{"compound": "hexagonal lithium chloride (LiCl)", "space_group": "P6₃/mmc", "method": "r2SCAN meta-GGA", "density [g/cm³]": 1.79, "energy above competing phases [meV/atom]": 19, "cohesive energy [eV/atom]": 3.49, "measured": "LiCl (Fm-3m): density = 2.068 g/cm³ (single crystal, 295 K), cohesive energy = 3.59 eV per atom (with the zero-point energy taken out)"}
{"compound": "cubic LiCoAl₂", "space_group": "Fm3̄m", "method": "r2SCAN meta-GGA", "density [g/cm³]": 4.05, "energy above competing phases [meV/atom]": 58, "cohesive energy [eV/atom]": 3.68, "states at Fermi level [per eV per atom]": 0.46}
{"compound": "monoclinic Li₂NiO₃", "space_group": "C2/m", "method": "r2SCAN+U", "density [g/cm³]": 4.24}
{"compound": "half-Heusler TaIrSn", "method": "r2SCAN+rVV10", "density [g/cm³]": 13.87, "energy above competing phases [meV/atom]": -167, "cohesive energy [eV/atom]": 7.08}
{"compound": "WAl4", "space_group": "Im-3m", "method": "r2SCAN meta-GGA", "density [g/cm³]": 4.74, "energy above competing phases [meV/atom]": 216, "cohesive energy [eV/atom]": 4.44, "measured": "WAl4 (Cm): density = 6.04 g/cm³ (X-ray)"}
{"compound": "orthorhombic Sc₂NiB₂", "space_group": "Cmmm", "method": "r2SCAN meta-GGA", "density [g/cm³]": 4.59, "energy above competing phases [meV/atom]": 109, "cohesive energy [eV/atom]": 5.64, "states at Fermi level [per eV per atom]": 0.47}
{"compound": "CeCo2B2C", "space_group": "I4/mmm", "method": "r2SCAN meta-GGA", "density [g/cm³]": 7.45, "energy above competing phases [meV/atom]": 6, "cohesive energy [eV/atom]": 5.98, "states at Fermi level [per eV per atom]": 0.31}
{"compound": "monoclinic La₅YF₁₈", "space_group": "Cm", "method": "r2SCAN meta-GGA", "density [g/cm³]": 5.84, "cohesive energy [eV/atom]": 6.14}
{"compound": "rhombohedral LiScS₂", "space_group": "R3̄m", "method": "r2SCAN meta-GGA", "density [g/cm³]": 2.69, "energy above competing phases [meV/atom]": -84, "cohesive energy [eV/atom]": 4.90}
{"compound": "tetragonal ThTiO₄", "space_group": "I4₁/a", "method": "r2SCAN meta-GGA", "density [g/cm³]": 7.27, "energy above competing phases [meV/atom]": 17, "cohesive energy [eV/atom]": 7.41}
{"compound": "tetragonal BaCu₂SeS", "space_group": "I4mm", "method": "r2SCAN meta-GGA", "density [g/cm³]": 6.14, "energy above competing phases [meV/atom]": 31, "cohesive energy [eV/atom]": 4.13}
{"compound": "monoclinic In₃AlSe₅S", "space_group": "Pm", "method": "r2SCAN+rVV10", "density [g/cm³]": 5.15}
{"compound": "rhombohedral Li₈PtO₆", "space_group": "R3̄", "method": "r2SCAN meta-GGA", "density [g/cm³]": 4.59, "energy above competing phases [meV/atom]": -9, "cohesive energy [eV/atom]": 4.15}
{"compound": "triclinic GeBr₅Cl", "space_group": "P1", "method": "rev-vdW-DF2", "density [g/cm³]": 3.57, "energy above competing phases [meV/atom]": 75}
{"compound": "monoclinic MoTe₂O₇", "space_group": "P2₁/c", "method": "r2SCAN meta-GGA", "density [g/cm³]": 5.13, "energy above competing phases [meV/atom]": -9, "cohesive energy [eV/atom]": 4.48}
{"compound": "tetragonal Si₈BAs", "space_group": "I4̄", "method": "r2SCAN meta-GGA", "density [g/cm³]": 2.78, "energy above competing phases [meV/atom]": 48, "cohesive energy [eV/atom]": 4.64}
{"compound": "CsAl2Ge3SiTe2", "space_group": "Amm2", "method": "r2SCAN meta-GGA", "density [g/cm³]": 4.42, "cohesive energy [eV/atom]": 3.53, "states at Fermi level [per eV per atom]": 0.22}
{"compound": "B2 silver chloride", "method": "r2SCAN meta-GGA", "density [g/cm³]": 6.08, "energy above competing phases [meV/atom]": 122, "cohesive energy [eV/atom]": 2.60, "measured": "AgCl (Fm-3m): cohesive energy = 127.2 kcal/mol (298 K); AgCl (face centered cubic, Fm-3m): density = 5.56 g/cm³"}
{"compound": "rhombohedral Ca₃Mg₃W₂O₁₂", "space_group": "R3", "method": "r2SCAN meta-GGA", "density [g/cm³]": 5.44, "cohesive energy [eV/atom]": 5.98}
{"compound": "cubic Sr₂NbMoO₆", "space_group": "Fm3̄m", "method": "r2SCAN meta-GGA", "density [g/cm³]": 5.86, "cohesive energy [eV/atom]": 6.18}
{"compound": "monoclinic RhIrO₄", "space_group": "P2/c", "method": "r2SCAN meta-GGA", "density [g/cm³]": 9.57, "energy above competing phases [meV/atom]": 77, "cohesive energy [eV/atom]": 4.89, "states at Fermi level [per eV per atom]": 0.65}
{"compound": "β-gallium selenide", "space_group": "P6₃/mmc", "method": "r2SCAN+D4", "density [g/cm³]": 5.01, "energy above competing phases [meV/atom]": -91, "measured": "density = 5.03 g/cm³ (hexagonal)"}
{"compound": "CdInGaTe4", "space_group": "I-4", "method": "r2SCAN+rVV10", "density [g/cm³]": 5.74, "energy above competing phases [meV/atom]": -3, "cohesive energy [eV/atom]": 2.89}
{"compound": "orthorhombic RbBr₂Cl", "space_group": "Pmc2₁", "method": "r2SCAN+rVV10", "density [g/cm³]": 3.43, "energy above competing phases [meV/atom]": 33, "cohesive energy [eV/atom]": 2.41}
{"compound": "hexagonal YBiH₂", "space_group": "P6₃/mmc", "method": "r2SCAN meta-GGA", "density [g/cm³]": 7.38, "cohesive energy [eV/atom]": 3.31, "states at Fermi level [per eV per atom]": 0.199}
{"compound": "rhombohedral Ag₆AsI₃", "space_group": "R3̄c", "method": "r2SCAN+D4", "density [g/cm³]": 6.56, "states at Fermi level [per eV per atom]": 0.003}
{"compound": "orthorhombic CaAgAsO₄", "space_group": "Cmcm", "method": "r2SCAN meta-GGA", "density [g/cm³]": 4.91, "energy above competing phases [meV/atom]": -5, "cohesive energy [eV/atom]": 4.58}
{"compound": "LiThCuP2", "space_group": "P3m1", "method": "r2SCAN meta-GGA", "density [g/cm³]": 6.38, "cohesive energy [eV/atom]": 4.67}
{"compound": "orthorhombic RbKPdP₂", "space_group": "Cmcm", "method": "r2SCAN+rVV10", "density [g/cm³]": 3.68, "energy above competing phases [meV/atom]": -15, "cohesive energy [eV/atom]": 3.30}
{"compound": "hexagonal Rh₂Ir₇C", "space_group": "P6̄m2", "method": "r2SCAN meta-GGA", "density [g/cm³]": 19.46, "cohesive energy [eV/atom]": 6.69, "states at Fermi level [per eV per atom]": 0.944}
{"compound": "BaAlGe", "space_group": "P63/mmc", "method": "r2SCAN+rVV10", "density [g/cm³]": 4.68, "energy above competing phases [meV/atom]": -23, "cohesive energy [eV/atom]": 3.93, "states at Fermi level [per eV per atom]": 0.45}
{"compound": "monoclinic K₂NbO₃(OH)", "space_group": "P2₁", "method": "r2SCAN meta-GGA", "density [g/cm³]": 3.70, "energy above competing phases [meV/atom]": -11, "cohesive energy [eV/atom]": 5.01}